First-principles data

Q: What does r2SCAN give for La47MgNi15C in Cm?
A: The energy of formation is -0.15 eV per atom.

Task: estimate the r2SCAN, against HSE06's band edges result for a H interstitial defect in trigonal Ga36AsN35 in #156.
Answer: defect's donor level, below the conduction-band bottom 0.52 eV, defect's acceptor level, above the valence-band top 1.96 eV, defect's deepest level, from the nearer band edge 0.52 eV and formation energy of interstitial H⁺ at the valence-band top 0.55 eV

Q: What does r2SCAN give for orthorhombic Zn2AlO2(BO3) in #55?
A: The shear modulus is 79 GPa and the Young's modulus is 207 GPa.

Task: estimate the r2SCAN+rVV10 result for the (124) facet of orthorhombic In4AsP3 in #38.
Answer: surface energy 0.80 J/m²

Q: What does r2SCAN give for tetragonal Rb3Nb8O12 in #99?
A: The energy of formation is -2.34 eV per atom.

Q: What does r2SCAN give for tetragonal Zr4MoGe3 in #140?
A: The density is 7.63 g/cm³, the energy above competing phases is 49 meV/atom, the cohesive energy is 5.76 eV/atom and the states at Fermi level is 0.40 per eV per atom.

Q: What does r2SCAN give for orthorhombic Rb2Ti2O5 in #55?
A: The theoretical least direct gap is 2.65 eV.

Q: What does r2SCAN give for monoclinic Pd5B2 in #15?
A: The volume is 12.4 Å³ per atom.
Measurements on Pd5B2 (C2/c) find a volume of 12.29 Å³/atom (diffraction).

Q: What does r2SCAN+rVV10 give for rhombohedral CrSnTe2 in #166?
A: The energy of formation is -0.27 eV per atom.

Q: What does r2SCAN give for TaPt3 in Pmmn?
A: The bulk modulus is 284 GPa.

Q: What does r2SCAN+rVV10 give for the (10-13) facet of trigonal Mg2ZrN2 in #164?
A: The work function is 3.24 eV.

Task: estimate the r2SCAN+rVV10 result for the (011) facet of triclinic K2PbSnIBrCl4 in #2.
Answer: surface energy 0.24 J/m²